First-principles data

Compound; Space group; System; experiment; Method; Remark; Result
Zr2N2O; I4/mmm, #139; -; -; r²SCAN; without LO-TO splitting; highest zone-center phonon 760 cm-1
ordered Zn0.5Hg0.5S; R3m, #160; -; -; MACE-MPA-0 (machine-learned potential); -; volume 23.5 Å³/atom
Ge2Sn; P-3m1, #164; -; -; optB86b-vdW; -; volume 27.3 Å³/atom
Sn3Si5Ge8; Cm; Cm order with 50% unlike pairs; -; HSE; -; calculated band gap 0.63 eV
InP; -; -; microindentation hardness 4.1 GPa, longitudinal speed of sound 5.13 km/s, transverse speed of sound 3.1 km/s (zincblende, 300 K), Debye temperature 321 K (zincblende, 0 K); GFN1-xTB (tight binding); -; "Vickers hardness (empirical estimate) 3.937 GPa; longitudinal speed of sound in a polycrystal 4.756 km/s; transverse speed of sound in a polycrystal 2.397 km/s; elastic Debye temperature 267.8 K"
HfSSe; -; sheet, +1.5% biaxial strain in its plane; -; rSCAN; doubtful; electron affinity 4.89 eV
cubic perovskite SrMnO3; -; P = 4.5 GPa; SrMnO3 (P63/mmc) at ambient pressure: volume 11.64 Å³/atom (diffraction); rSCAN; -; volume 10.8 Å³/atom
TaVO5; Pmc2_1, #26; -; -; GGA-PBEsol; -; calculated band gap 1.67 eV
HfCl4; P2/c; -1.5% biaxial strain in the (001) plane; -; PBE+D3(BJ); -; "energy relative to the unstrained cell 1.277 meV/atom; mean in-plane stress, positive in tension -0.356 GPa"
InSe; -; sheet, -1.5% biaxial strain in its plane; -; PBE+D3(BJ)+SOC; -; electron affinity 4.38 eV
IrCo2Si6; P-3m1, #164; P = 5 GPa; -; DFT-LDA; -; calculated band gap 0.00 eV
LiZn; R-3m, #166; -; -; DFT-LDA; -; calculated band gap 0.00 eV
BaSrZr2O6; P4/mmm; +1.6% uniaxial strain along [100], other dimensions held; -; GGA-PBEsol; -; "energy relative to the unstrained cell 3.488 meV/atom; uniaxial stress, positive in tension 4.863 GPa"
CaZrO3; P4mm, #99; -; -; SevenNet-0 (machine-learned potential); without LO-TO splitting; highest zone-center phonon 590 cm-1
CsCl-type CoSi; Pm-3m, #221; -; -; PW91; -; magnetic moment 0.30 μB/atom
KLaHf2O6; I-42m, #121; +3% [001] uniaxial strain; -; GGA-PBEsol; -; lowest optical phonon at the zone centre (negative if imaginary) -69.24 cm⁻¹
BaCaTiZrO6; F-43m, #216; -; -; MACE-MPA-0 (machine-learned potential); -; volume 13.6 Å³/atom
Ag2Sc2TeSe3; Fmm2, #42; -; -; HSE; -; calculated smallest direct gap 2.127 eV
AlIn5N6; P31m, #157; -; -; WC; doubtful: it includes the strain energy of another functional's geometry; formation energy -0.37 eV/atom
Hg2SSe; R3m; -; -; MACE-MPA-0 (machine-learned potential); -; volume 29.1 Å³/atom
CsSrF3; Pm-3m, #221; -; -; GGA-PBE; -; volume 22.7 Å³/atom
HgLi3; I4/mmm, #139; -; -; r²SCAN; doubtful; density of states within about 0.2 eV of the Fermi level 0.395 states/eV per atom
PdNiSi4; R-3m, #166; P = 2.5 GPa; -; rSCAN; -; density of states within about 0.2 eV of the Fermi level 0.312 states/eV per atom
tetradymite-type Bi2Se2Te; -; -; volume 29.43 Å³/atom (diffraction); GFN1-xTB (tight binding); -; volume 27.3 Å³/atom